## trigonal Si2CGe in P3m1, (11-20) surface plane, 7.1 Å film
PBE results
mean distance to the nearest neighbour: 2.004 Å
distance between the film's outermost nuclei: 6.569 Å
shortest distance between two atoms: 1.804 Å

## orthorhombic Ge5Si in Imm2, (010) surface plane, 18.1 Å film, hydrogen-capped
LDA results
electron affinity: 3.8 eV

## orthorhombic BiSeI in Pnma, neutral I-site vacancy (VI), 24-atom cell, from the pure elements
r²SCAN+D3(BJ) results
formation energy: 2.5 eV

## orthorhombic W3TaS8 in Pmm2
GFN1-xTB (tight binding) results
density of states within about 0.4 eV of the Fermi level: 0.287 states/eV per atom

## trigonal SnSiC2 in P3m1, Bi-for-Sn substitution (BiSn) (site 3 of 3), 16.7% Bi
r2SCAN results
net spin moment of the cell: 1 μB
largest spin moment on one atom: 0.410 μB

## cubic In4As3P in P-43m, neutral native As interstitial (As_i), 32-atom cell
PBEsol results
remark: doubtful: the moment doesn't fit the electron count, so bands are partly filled on this k-mesh
computed gap between filled and empty levels: 0.000 eV

## hexagonal NbTaN2 in P-6m2
LDA results
density of states within about 0.4 eV of the Fermi level: 0.095 states/eV per atom

## triclinic Mg4Ge4SN7 in P1, middle pair
optB86b-vdW results
remark: doubtful: it includes the strain energy of another functional's geometry
interaction energy of the pair (negative for attraction): -0.466 eV

## SrZnAlSi2 in P3m1, (11-20) surface, 6.2 Å film
SevenNet-l3i5 (machine-learned potential) results
surface energy: 0.8 J/m²

## orthorhombic GaIn2AlTe4 in I222
PET-OMAD-S (machine-learned potential) results
formation energy: -0.2 eV per atom

## trigonal SnGe2SeTe2 in P3m1, (11-20) surface plane, 8.3 Å film
PBE results
electron affinity: 4.0 eV

## B2 ZnMn in Pm-3m, Cd-for-Zn substitution (CdZn), 1 in 16
PBE results
density of states within about 0.4 eV of the Fermi level: 0.604 states/eV per atom
net spin moment of the cell: 0.000 μB
largest spin moment on one atom: 3.291 μB

## B3 AlP, (110) surface plane, 3.9 Å film
HSEsol results
computed band gap: 3.0 eV
expt.: bulk AlP (cubic, F-43m): band gap 2.4 eV (298 K)

## C54 TiSi2 in Fddd
BLYP results
remark: doubtful: it includes the strain energy of another functional's geometry
formation energy: -0.2 eV per atom
expt.: formation enthalpy -170 kJ/mol (give or take 0.029, by high-temperature calorimetry)

## tetragonal CdRb2I4 in I4/mmm
PBE results
volume: 49 Å³ per atom

## tetragonal NbScSr2O6 in I4/m, neutral O-site vacancy (VO) (6-fold site), 30-atom cell
PBE results
computed widest gap near the Fermi level: 2.507 eV
computed gap between filled and empty levels: 0.000 eV

## tetragonal AgTe2Se in I4/mmm
WC results
remark: doubtful: it includes the strain energy of another functional's geometry
formation energy: 0.0 eV per atom

## InScZnO4 in R3m, (11-20) surface, 8.5 Å film
PBE results
ionization potential: 5.2 eV

## monoclinic Pb6S5Se in C2/m, (010) surface plane, 6.3 Å film
PBE results
remark: doubtful: the k-mesh, or the interpolation on it, may be too coarse
work function: 3.9 eV

## B1 ScN, (110) surface plane, 9.5 Å film
PBE+rVV10L results
remark: doubtful: it includes the strain energy of another functional's geometry
surface energy: 2.9 J/m²

## monoclinic VHfO4 in P2_1
PBEsol results
formation energy: -2.9 eV per atom

## orthorhombic GaIn3N2As2 in Cmm2
PBE+D3(BJ) results
density of states within about 0.4 eV of the Fermi level: 0.173 states/eV per atom

## tetragonal Mn2CaGe2 in I4/mmm, (100) surface plane, 7.9 Å film
PBEsol results
density of states within about 0.2 eV of the Fermi level: 0.587 states/eV per atom
spin polarisation near the Fermi level: -29.36 %
largest spin moment on one atom: 2.812 μB

## rhombohedral TiHfC2 in R-3m, neutral Hf-site vacancy (VHf), 28-atom cell, from the pure elements
r2SCAN results
formation energy: 9.3 eV

## monoclinic Al3GaP2As2 in Pm, Pb-for-Ga substitution (PbGa), 1 in 4
r2SCAN results
lattice constant a: 6.893 Å
lattice constant b: 3.973 Å
lattice constant c: 6.869 Å
mean distance from the doped site to its 4 nearest neighbours: 2.711 Å
change in volume per atom: 2.676 %

## monoclinic Mg8S6TeSe in Pm
PBE+D3 results
remark: doubtful
hole mass (harmonic mean over directions): 0.695 m_e

## monoclinic HgP4 in P2_1/c
r2SCAN results
shortest distance between two atoms: 2.182 Å

## trigonal WSSe in P-3m1, free-standing 2D crystal, 1 layer
MACE-MPA-0+D3(BJ) (machine-learned potential) results
formation energy: -0.7 eV per atom

## GeSi3 in R3m
PBEsol results
lattice constant a: 3.881 Å
lattice constant c: 18.99 Å
density: 3.156 g/cm³
mean distance to the nearest neighbour: 2.362 Å
mean distance from Si to its 4 nearest neighbours: 2.371 Å

## trigonal Sn2Ge5Si in P3m1, under -2.4% of biaxial strain in the (0001) plane
PBEsol results
computed gap between filled and empty levels: 0.000 eV

## Li in Im-3m, (110) surface, 7.3 Å film
PBEsol results
mean distance to the nearest neighbour: 2.901 Å
distance between the film's outermost nuclei: 4.675 Å
shortest distance between two atoms: 2.901 Å

## rhombohedral PbSiCTe in R3m, free-standing 2D crystal, 1 layer
r²SCAN+rVV10 results
cleavage energy: 0.2 J/m²